{"formula": "fcc Ti", "experiment": "Ti (hcp alpha phase, P63/mmc): bulk modulus = 114 GPa (compression experiment)", "xc": "DFT (PBEsol)", "bulk modulus [GPa]": 114}
{"formula": "ZnSe", "sg": "Fm-3m, No. 225", "experiment": "ZnSe (F-43m): bulk modulus = 62.5 GPa", "xc": "DFT (PBE)", "bulk modulus [GPa]": 71}
{"formula": "Mo2HfN3", "sg": "P-3m1, No. 164", "xc": "PET-OMat-S (machine-learned potential)", "bulk modulus [GPa]": 291}
{"formula": "Hf2LaNaO6", "sg": "P4/mmm, No. 123", "xc": "DFT (PBE)", "bulk modulus [GPa]": 168}
{"formula": "CuNi2Mn", "sg": "Cmmm, No. 65", "xc": "MACE-MPA-0 (machine-learned potential)", "remark": "not the ground state", "bulk modulus [GPa]": 151}
{"formula": "Ga3NAs2", "sg": "P3m1, No. 156", "xc": "PET-OMat-S (machine-learned potential)", "bulk modulus [GPa]": 72}
{"formula": "Zr8C3N5", "sg": "C2/m", "case": "C2/m order with 54% unlike pairs", "xc": "PET-OMat-S (machine-learned potential)", "bulk modulus [GPa]": 232}
{"formula": "2H-WS2", "sg": "P63/mmc", "experiment": "bulk modulus = 61 GPa", "xc": "GFN1-xTB (tight binding)", "remark": "doubtful: it relaxed to a cell whose proportions differ from the given one's by over 8%", "bulk modulus [GPa]": 63}